First-principles data

In the lab, BaSi2 (Pnma) shows a smallest direct gap of 1.39 eV (film, 500 nm, 295 K, direct absorption edge from photocurrent spectrum). When orthorhombic BaSi₂ (Pnma, No. 62) is calculated with PBEsol+D3, the calculated smallest direct gap is 0.917 eV.
When Fr2Ga2P2O (C2/m) is calculated with HSE06, the density is 6.009 g/cm³, the mean distance to the nearest neighbour is 2.437 Å, the lattice constant a is 12.12 Å, the lattice constant b is 4.021 Å, the lattice constant c is 8.705 Å and the β of the conventional cell is 120.1 °.
When monoclinic Sc₂InAlGaN₅ (Cm, No. 8) is calculated with PET-MAD-S 1.6 (machine-learned potential), the energy of formation is -1.1 eV per atom.
We ran BEEF-vdW on trigonal BaCaAg₂As₂ (P-3m1, No. 164) (under biaxial strain of -1% in the (11-20) plane) and found that its lowest optical phonon at the zone centre (negative if imaginary) is 35.28 cm⁻¹.
When tetragonal Au₂InO₄ (I4₁/a, No. 88) (with the lattice vectors of Cu₂InO₄) is calculated with PBEsol (remark: without LO-TO splitting), the top optical phonon is 667 cm⁻¹.
We ran optB88-vdW on La2PtCuC (P4/mmm) (on the lattice of La2CoCuC) and found that its density of states within about 0.2 eV of the Fermi level is 0.728 states/eV per atom.
We ran r2SCAN+SOC on tetragonal WCuAl₂ (I4/mmm, No. 139) and found that its density of states within about 0.2 eV of the Fermi level is 0.946 states/eV per atom and its mean Fermi velocity is 2.108 10⁵ m/s.
We ran DD-r2SCANH on monoclinic Y₂Br₄ICl (Cm, No. 8) and found that its calculated band gap is 6.1 eV.
We ran MS0 on monoclinic In₂Ga₄AsP₃BiSb (C2, No. 5) and found that its volume is 26 Å³ per atom.
When lonsdaleite Ge (uniaxial strain ∥ [1-100]: -2%) is calculated with GFN1-xTB (tight binding), the lowest optical phonon at the zone centre (negative if imaginary) is 47.98 cm⁻¹.
Experimentally, unstrained Ni3Mn (Cu3Au type (L1_2), Pm-3m) has a saturation moment per atom of 1.02 μB. When L12 Ni₃Mn (Pm-3m, No. 221) (with the lattice vectors of Ni₃Pd) is calculated with LDA+SOC, the net moment is 1.1 μB per atom.
When rhombohedral ordered AlP₀.₆Sb₀.₄ (R3m, No. 160) (with the lattice vectors of Ga₅P₃Sb₂) is calculated with LDA (remark: doubtful: the gap is so narrow that the bands may be crossed or inverted), the calculated smallest direct gap is 0.529 eV.